Calculated properties

## chalcopyrite silver gallium telluride, +1% uniaxial deformation along [110]
HSE results
volume: 31 Å3/atom
lab value: unstrained AgGaTe2 (I-42d): volume 29.51 Å³/atom (diffraction)